{"formula": "SrNbO3", "sg": "I4/mcm", "xc": "DFT (PBE)", "remark": "doubtful: it includes the strain energy of another functional's geometry", "energy relative to the Pm-3m structure [meV/atom]": -7.72}
{"formula": "zirconium tetraiodide", "sg": "P2/c, #13", "case": "[100] axis strained uniaxially by -1.2%", "xc": "DFT (LDA)", "energy relative to the unstrained cell [meV/atom]": 0.274, "uniaxial stress, positive in tension [GPa]": -0.198}
{"formula": "Sr3CoRhO6", "sg": "C2/c", "xc": "DFT (r2SCAN)", "calculated gap between filled and empty bands at the mesh's k-points, which can be wider than the band gap (0 if under 0.1 eV) [eV]": 0.19}
{"formula": "FePdNiPt", "sg": "P4/mmm, #123", "case": "biaxial ε∥ = +1.2%, (001) plane", "xc": "DFT (PBEsol)", "lattice constant a [Å]": 3.820, "lattice constant c [Å]": 7.211, "density [g/cm³]": 13.13, "mean distance to the nearest neighbour [Å]": 2.578, "shortest distance from Ni to its first shell of neighbours [Å]": 2.535, "longest distance from Ni to its first shell of neighbours [Å]": 2.701}
{"formula": "cupric oxide", "sg": "P42/mmc, #131", "xc": "DFT (LDA)", "density of states within about 0.2 eV of the Fermi level [states/eV per atom]": 0.554, "mean Fermi velocity [10⁵ m/s]": 3.001}
{"formula": "PbAl2HfO6", "sg": "I-42m, #121", "case": "under 20 GPa", "xc": "rVV10", "volume [Å³ per atom]": 10}
{"formula": "Cs2CuNiF6", "sg": "P4/mmm, #123", "xc": "DFT (r2SCAN)", "magnetic moment [μB per atom]": 0.0}
{"formula": "zincblende zinc selenide", "sg": "F-43m, #216", "case": "biaxial ε∥ = +2.4%, (001) plane", "experiment": "unstrained ZnSe (F-43m): electronic permittivity = 6.2, refractive index = 2.4 (at 2500 nm)", "xc": "DFT (PBEsol)", "remark": "doubtful", "mean electronic relative permittivity": 7.592, "long-wavelength refractive index (mean over directions)": 2.755}
{"formula": "Zr4PtZn", "sg": "C2/m", "case": "+2% uniaxial strain along [100]", "xc": "DFT (PBEsol)", "lattice constant a [Å]": 11.54, "lattice constant b [Å]": 3.282, "lattice constant c [Å]": 6.480, "density [g/cm³]": 8.808, "mean distance to the nearest neighbour [Å]": 2.875, "shortest distance from Zr to its first shell of neighbours [Å]": 2.864}
{"formula": "KYNb2O6", "sg": "P4/mmm", "xc": "DFT (PBE)", "density of states within about 0.2 eV of the Fermi level [states/eV per atom]": 0.311}
{"formula": "AlInO3", "sg": "R-3c, #167", "xc": "SevenNet-0 (machine-learned potential)", "lowest optical phonon at the zone centre (negative if imaginary) [cm⁻¹]": -138.9}
{"formula": "SnPt3SSe7", "sg": "P3m1, #156", "case": "biaxial ε∥ = +2.4%, (0001) plane", "xc": "PBE+D3(BJ)", "density of states within about 0.4 eV of the Fermi level [states/eV per atom]": 0.238, "energy relative to the unstrained cell [meV/atom]": 11.85, "mean in-plane stress, positive in tension [GPa]": 3.727}
{"formula": "PdCoSi4", "sg": "P4/mmm", "xc": "PET-OMat-S (machine-learned potential)", "shear modulus (Hill average) [GPa]": 42.97, "Young's modulus (Hill average) [GPa]": 116.3, "elastic constant C11 [GPa]": 205.9, "elastic constant C12 [GPa]": 81.65, "elastic constant C13 [GPa]": 111.4, "elastic constant C33 [GPa]": 171.3}
{"formula": "CoAg2Al3", "sg": "P3m1", "case": "-1% uniaxial strain along [1-100]", "xc": "MACE-MPA-0 (machine-learned potential)", "volume [Å³ per atom]": 15}
{"formula": "hexagonal boron nitride", "case": "strained +3.38% in shear between [11-20] and [1-100]", "xc": "GFN1-xTB (tight binding)", "electron effective mass [electron masses]": 0.72}
{"formula": "WSiC2", "sg": "P3m1", "case": "+1.12% shear strain between [11-20] and [0001]", "xc": "PET-OMat-S (machine-learned potential)", "remark": "doubtful", "energy relative to the unstrained cell [meV/atom]": 0.226, "shear stress [GPa]": 0.557}
{"formula": "bismuth tellurochloride", "sg": "P63mc, #186", "xc": "PBEsol+D3(BJ)", "lowest optical phonon at the zone centre (negative if imaginary) [cm⁻¹]": 25.48}
{"formula": "ScInN2", "sg": "P4/mmm, #123", "case": "[001] axis strained uniaxially by +1%", "xc": "DFT (r2SCAN)", "volume [Å³ per atom]": 12}
{"formula": "CoPtNi6Si8", "sg": "Pm", "case": "at 10 GPa", "xc": "DFT (PBEsol)", "density of states within about 0.4 eV of the Fermi level [states/eV per atom]": 0.260}
{"formula": "Ti2CN", "sg": "P4/mmm, #123", "experiment": "Ti2CN (alloy, Fm-3m): Young's modulus = 430 GPa (sound velocity)", "xc": "DFT (PBE)", "density of states within about 0.2 eV of the Fermi level [states/eV per atom]": 0.321, "mean Fermi velocity [10⁵ m/s]": 5.910, "shear modulus (Hill average) [GPa]": 199.4, "Young's modulus (Hill average) [GPa]": 478.1, "elastic constant C11 [GPa]": 524.7, "elastic constant C12 [GPa]": 147.4}
{"formula": "GaBNP", "sg": "P3m1, #156", "case": "under 15 GPa", "xc": "PBE0@PBE", "calculated smallest direct gap [eV]": 2.283}
{"formula": "anatase hafnium oxide", "sg": "I41/amd, #141", "experiment": "HfO2 (monoclinic, P21/c): formation enthalpy = -1144.7 kJ/mol, or -3.9547 eV/atom (298 K)", "xc": "DFT (PBE)", "formation energy [eV per atom]": -3.6}
{"formula": "cubic cobalt monogermanide", "xc": "MACE-MPA-0 (machine-learned potential)", "volume [Å³ per atom]": 12}
{"formula": "InBNP", "sg": "P3m1, #156", "xc": "PBE0", "calculated smallest direct gap [eV]": 1.406}
{"formula": "GeBiSb3S7", "sg": "P3m1, #156", "xc": "r2SCAN+rVV10", "electron effective mass [electron masses]": 0.24}
{"formula": "In2Sc5N7", "sg": "I-4m2, #119", "xc": "DFT (PBEsol)", "calculated band gap [eV]": 1.7}
{"formula": "delta′-niobium nitride", "sg": "P63/mmc, #194", "xc": "PET-OMat-S (machine-learned potential)", "remark": "without LO-TO splitting", "highest zone-center phonon [cm⁻¹]": 643}
{"formula": "Co2PdPtCu4", "sg": "P4mm, #99", "case": "biaxial ε∥ = -0.75%, (001) plane", "xc": "EAM (force field)", "energy relative to the unstrained cell [meV/atom]": 0.469, "mean in-plane stress, positive in tension [GPa]": -0.818}
{"formula": "MnBiS2Cl", "sg": "C2/m", "case": "+3% biaxial strain in the (001) plane", "xc": "SCAN", "largest spin moment on one atom [μB]": 4.486}
{"formula": "Ba2SiGeF12", "sg": "C2/m, #12", "xc": "BLYP", "formation energy [eV per atom]": -3.3}
{"formula": "tungsten diselenide", "case": "free-standing 2D crystal", "xc": "revPBE", "ionization energy [eV]": 5.0}
{"formula": "NaZnAs", "sg": "P4/nmm", "case": "+1.5% biaxial strain in the (001) plane", "xc": "DFT (r2SCAN)", "volume [Å³ per atom]": 21}